First-principles data

crystal, symmetry, system, method, remark, result, experimental value
scandium vanadate, "P2/c, monoclinic", -, r2SCAN, doubtful: two programs disagree under PBEsol, static dielectric constant 63.9, -
SnSe, P3m1, +2.4% biaxial strain in the (0001) plane, LDA, doubtful: it relaxed to a cell whose proportions differ from the given one's by over 8%, cell volume per atom 27.5 A^3/atom, unstrained SnSe (Fm-3m): volume 27.27 Å³/atom (diffraction)